Computed values

N12 gives Hf2Sn (space group I4/mmm) an average volume per atom of 21.1 Å3/atom. PET-MAD-S 1.6 (machine-learned potential) predicts that LaCuSe2 (space group R-3m) has an average volume per atom of 33.7 Å3/atom. Experimentally, LaCuSe2 (P21/c) has a volume of 23.06 Å³/atom (diffraction). HSE predicts that MnSnF₆ (manganese tin fluoride) (space group P1̄) has an average volume per atom of 16.2 Å3/atom. As measured, MnSnF6 (R-3) has a volume of 14.93 Å³/atom (diffraction). SCAN+rVV10 gives Sr₂NiAuN (strontium nickel gold nitride) (space group P4/mmm) an average volume per atom of 20.4 Å3/atom. TM predicts that intermetallic CoCuSn₂ (space group P3̄m1) has an average volume per atom of 17.2 Å3/atom. r²SCAN predicts that Y2CuAl (space group Fm-3m) has an average volume per atom of 22.7 Å3/atom. SevenNet-0 (machine-learned potential) gives Mg2HfTaN4 (space group P2/m) an average volume per atom of 11.0 Å3/atom. HSE gives intermetallic TaMn₂ (space group I4/mmm) an average volume per atom of 13.2 Å3/atom. Experiment gives TaMn2 (P63/mmc) a volume of 13.26 Å³/atom (diffraction).